rVV10+SOC gives Hf2Si3C5 (space group Imm2) (remark: doubtful: it includes the strain energy of another functional's geometry) a formation energy of -0.11 eV per atom.
optB86b-vdW predicts that Zr3VIn2C2 (space group P3m1, trigonal) has a volume of 17.0 Å³ per atom.
HSE06 predicts that MgZnSeTe (space group R3m, rhombohedral) (ε_biax = -1.6% in the (0001) plane) has a calculated band gap of 2.46 eV.
r²SCAN gives Ba2AuN (space group R3m, rhombohedral) (remark: doubtful) a hole mass (harmonic mean over directions) of 1.199 m_e.
r²SCAN predicts that Zr4NiGe (space group I422, tetragonal) has a lattice constant a of 6.542 Å, a lattice constant c of 5.398 Å, a density of 7.132 g/cm³ and a mean distance to the nearest neighbour of 2.771 Å.
PET-OMAD-S (machine-learned potential) gives TaW2N3 (space group P31m, trigonal) an elastic constant C44 of 59.10 GPa, a Poisson's ratio (Hill average) of 0.389, a longitudinal speed of sound in a polycrystal of 5.152 km/s, a transverse speed of sound in a polycrystal of 2.198 km/s and an elastic Debye temperature of 323.5 K.
r²SCAN gives MgCu2PbTe4 (space group I-42m, tetragonal) a formation energy of -0.34 eV per atom.
HSE06 predicts that CrFeB2 (space group Amm2, orthorhombic) has a magnetic moment of 0.94 μB per atom.
HSE06 gives Li2GaAlO4 (space group I-4, tetragonal) a lowest optical phonon at the zone centre (negative if imaginary) of 260.9 cm⁻¹.
HISS predicts that YFe2SiP (space group I4mm) has a bulk modulus of 167 GPa.
PET-MAD-S 1.6 (machine-learned potential) predicts that BaHgAsH (space group P4/nmm) (-1% biaxial strain in the (001) plane) (remark: without LO-TO splitting) has a highest zone-center phonon of 752 cm⁻¹.
DD-RSH-CAM gives Sc2SiGeS6 (space group R3, rhombohedral) a calculated smallest direct gap of 2.523 eV.
r²SCAN predicts that MgIn2SeS3 (space group P1, triclinic) (ε_[100] = +3.6%, uniaxial) has an energy relative to the unstrained cell of 2.475 meV/atom and a uniaxial stress, positive in tension of 0.877 GPa.
BLYP predicts that LiO (dilithium peroxide) (space group P42/mnm, tetragonal) (ε_[100] = -0.8%, uniaxial) has an energy relative to the unstrained cell of 0.056 meV/atom and a uniaxial stress, positive in tension of -0.112 GPa.
r²SCAN gives Ba2LuAuO6 (space group Fm-3m) a formation energy of -2.33 eV per atom.
HSE06 gives HfTaMo4 (space group Cmmm, orthorhombic) a formation energy of -0.13 eV per atom.
MACE-MPA-0 (machine-learned potential) predicts that PbCd2SSe2 (space group P3m1) has a volume of 24.7 Å³ per atom.
GGA-PBEsol predicts that Nb8Ir (space group I4/mmm, tetragonal) has a volume of 17.0 Å³ per atom.
LDA gives Y2VAsO8 (space group I-4m2, tetragonal) a transverse speed of sound in a polycrystal of 3.470 km/s and an elastic Debye temperature of 495.4 K.
MACE-MPA-0 (machine-learned potential) gives WHfTiO6 (space group P1, triclinic) (remark: without LO-TO splitting) a highest zone-center phonon of 836 cm⁻¹.
r²SCAN predicts that Ti2TaNbCu8 (space group C2/m, monoclinic) ((010) in-plane biaxial strain of +2%, no out-of-plane cell relaxation) has a density of states within about 0.4 eV of the Fermi level of 0.436 states/eV per atom, an energy relative to the unstrained cell of 12.80 meV/atom and a mean in-plane stress, positive in tension of 7.455 GPa.
GGA-PBEsol gives HfAg2 (space group P4/nmm) a density of 11.90 g/cm³, a mean distance to the nearest neighbour of 2.861 Å, a lattice constant a of 3.151 Å, a lattice constant c of 11.08 Å and a mean distance from the Hf site to its 12 nearest neighbours of 3.042 Å.
HSE06 gives Sn3SeTe2 (space group P3m1, trigonal) a calculated band gap of 0.35 eV.
B3PW91 predicts that Cd4HgSeTe4 (space group Imm2) has a calculated band gap of 1.22 eV.
r²SCAN+rVV10 gives WO2Cl2 (tungsten dioxydichloride) (space group Pmc21, orthorhombic) (ε_biax = -3% in the (100) plane) (remark: doubtful) a shortest distance from W to its first shell of neighbours of 1.752 Å and a longest distance from W to its first shell of neighbours of 1.785 Å.
PET-OMAD-S (machine-learned potential) predicts that Sr2AsBr (space group R-3m) (+2.4% biaxial strain in the (0001) plane) has a volume of 32.8 Å³ per atom.
SCAN+rVV10 gives ordered In0.5Al0.5Te (space group I4/mcm, tetragonal) (remark: doubtful: it includes the strain energy of another functional's geometry) a formation energy of -0.39 eV per atom.
r²SCAN+D3(BJ)-ATM predicts that YMoO3 (space group Pnma, orthorhombic) (ε_[001] = -1.2%, uniaxial) (remark: not the ground state) has a calculated band gap of 0.60 eV.
HSE06 gives α-gallium(III) nitride a calculated band gap of 3.25 eV. As measured, it has a band gap of 3.4 eV (wurtzite, optical).
r²SCAN gives NaAgGa2S4 (space group I-4) a lowest optical phonon at the zone centre (negative if imaginary) of 53.64 cm⁻¹.
PBEsol+D3(BJ) predicts that PbZn3Se2Te2 (space group Cm, monoclinic) has a volume of 27.4 Å³ per atom.
CHGNet 0.3.0 (machine-learned potential) gives Pb2SnSTe2 (space group P3m1, trigonal) (remark: without LO-TO splitting) a highest zone-center phonon of 145 cm⁻¹.